Simulation summary

GGA-PBEsol gives antimony incorporated on the germanium sublattice (SbGe) (site 2 of 3) in orthorhombic Ge3O8Ti in No. 47 (1 in every 9 substituted) a substitution energy E_sub of 1.84 eV.
HSE06 gives a neutral platinum vacancy (VPt) (next to 1 Nb and 11 Pt) in monoclinic NbPt7 in No. 12 (32-atom simulation cell) a density of states within about 0.4 eV of the Fermi energy of 0.576 states/eV per atom.
optPBE-vdW predicts that hexagonal AlBaCu2 in No. 194 has a density of states within about 0.2 eV of the Fermi energy of 0.573 states/eV per atom.
GGA-PBEsol predicts that phosphorus incorporated on the germanium sublattice (PGe) in trigonal ordered Si0.5Ge0.25Sn0.25 in No. 164 (1 in every 8 substituted) has a density of states within about 0.4 eV of the Fermi energy of 0.154 states/eV per atom.
HSE06 gives the rhombohedral CuPt3 (10-10) surface in No. 166 (6.3 Å thick film) a calculated E_gap of 0.00 eV.
SCAN+rVV10 gives Mg2Sc4SnSi3 in Amm2 an optical reflectivity at a wavelength of 589 nm of 53.29 %, a n at 589 nm of 3.216, an optical extinction coefficient at a wavelength of 589 nm of 3.125, a n at 193 nm of 1.358 and an optical extinction coefficient at a wavelength of 193 nm of 2.394.
r²SCAN gives the tetragonal Ag8Cr (001) surface in No. 139 (8.1 Å thick film) an E_surf of 1.06 J m-2.
r²SCAN predicts that a neutral polonium vacancy (VPo) in monoclinic Ag2Ga2PoSe3 in No. 5 (32-atom simulation cell) has a calculated max. energy gap near E_F of 0.964 eV and a calculated electronic gap between occupied and empty levels of 0.964 eV.
LDA predicts that the orthorhombic Mg2O3Zn (010) surface in No. 65 (19.1 Å thick film) has an E_vac − E_CBM of 3.19 eV.
HSE06 predicts that the (010) surface of In2AlBSb4 in Cm (6.4 Å film) (remark: doubtful) has an E_vac − E_CBM of 4.76 eV.
r²SCAN gives the orthorhombic NbSi6TaW (010) surface in No. 42 (8.0 Å thick film) (remark: doubtful) a density of states within about 0.2 eV of the Fermi energy of 0.450 states/eV per atom.
GGA-PBEsol predicts that monoclinic ordered ScTe0.125Se0.875 in No. 12 has an E_f of -1.62 eV atom⁻¹.
HSE06+D3(BJ) predicts that silicon incorporated on the aluminum sublattice (SiAl) (site 1 of 3) in trigonal Al3Ga4InSe8 in No. 156 (1 in every 12 substituted) (remark: doubtful) has a calculated max. energy gap near E_F of 0.841 eV, a net spin magnetic moment per cell of 0.500 Bohr magnetons and a maximum site-projected spin moment of 0.033 Bohr magnetons.
r²SCAN predicts that nitrogen incorporated on the oxygen sublattice (NO) in trigonal CdGeO6Te in No. 149 (1 in every 18 substituted) has a substitution energy E_sub of 4.50 eV.
LDA predicts that the tetragonal AgPdSc2 (110) surface in No. 123 (9.4 Å thick film) has a density of states within about 0.2 eV of the Fermi energy of 0.937 states/eV per atom.
HSE06 gives YRh2PdGa4 in R-3m a calculated E_gap of 0.00 eV.
MACE-MPA-0 (machine-learned potential) gives a neutral palladium vacancy (VPd) in cubic PdScZn4 in No. 216 (24-atom simulation cell, with respect to the elemental phases) a ΔE_f of 2.55 eV.
optPBE-vdW gives tetragonal Ag9GaSn17 in No. 107 a density of states within about 0.4 eV of the Fermi energy of 0.394 states/eV per atom.
HSE06 gives a neutral Zn vacancy in CsCuZnSe2 in Cmme (30-atom cell, from the pure elements) (remark: doubtful: it includes the strain energy of another functional's geometry) a ΔE_f of 3.33 eV.
GGA-PBEsol predicts that a neutral iodine vacancy (VI) (site 2 of 5) in monoclinic Cs2Hg3I8 in No. 8 (26-atom simulation cell, with respect to the elemental phases) has a ΔE_f of 1.91 eV.
GFN1-xTB (tight binding) gives cubic S2Zr in No. 227 a bulk modulus of 26 GPa. As measured, S2Zr (P-3m1) has a bulk modulus of 32.7 GPa (powder, synchrotron XRD without pressure medium).
r²SCAN predicts that the MnP-type RhSb (001) surface (6.3 Å thick film) has a density of states within about 0.2 eV of the Fermi energy of 0.382 states/eV per atom.
PBEsol+SOC predicts that the tetragonal C2RhU2 (001) surface in No. 139 (12.3 Å thick film) has a density of states within about 0.2 eV of the Fermi energy of 2.058 states/eV per atom, a maximum site-projected spin moment of 1.014 Bohr magnetons and a largest orbital moment magnitude on any atom of 1.172 Bohr magnetons.
r²SCAN+SOC predicts that titanium incorporated on the niobium sublattice (TiNb) in tetragonal MoNb2Zn in No. 123 (1 in every 16 substituted) (remark: doubtful: it includes the strain energy of another functional's geometry) has a substitution energy E_sub of -0.42 eV.
PET-MAD-S 1.6+D3(BJ) (machine-learned potential) predicts that tetragonal BeCuGaS4Zn in No. 82 has an E_f of -0.98 eV atom⁻¹.
r²SCAN+rVV10 gives a neutral titanium-on-tellurium antisite defect (TiTe) (next to 1 Mo and 2 W) in orthorhombic MoTe8TiW2 in No. 25 (24-atom simulation cell) a density of states within about 0.4 eV of the Fermi energy of 0.509 states/eV per atom.
HSE06 gives a neutral copper-on-lanthanum antisite defect (CuLa) in tetragonal BaCu4FeLa4O13 in No. 83 (46-atom simulation cell) (remark: doubtful) a net spin magnetic moment per cell of 8 Bohr magnetons and a maximum site-projected spin moment of 4.132 Bohr magnetons.
GGA-PBEsol predicts that gallium incorporated on the mercury sublattice (GaHg) in tetragonal HgSe in No. 136 (1 in every 16 substituted) (remark: doubtful) has a substitution energy E_sub of -0.27 eV.
LDA gives Y3CuAl5 in P-62m (remark: doubtful: it includes the strain energy of another functional's geometry) an E_f of -0.51 eV atom⁻¹.
LAK gives tetragonal ordered Ag2Te0.5Se2.5 in No. 87 an E_f of -0.05 eV atom⁻¹.
PET-OMAD-S (machine-learned potential) gives potassium incorporated on the strontium sublattice (KSr) in orthorhombic GaGe4Pd3Sr2 in No. 21 (1 in every 6 substituted) a substitution energy E_sub of 1.85 eV.
SCAN0 gives monoclinic ordered Cd0.6Hg0.4Se in No. 8 a calculated max. energy gap near E_F of 1.409 eV and a calculated electronic gap between occupied and empty levels of 1.409 eV.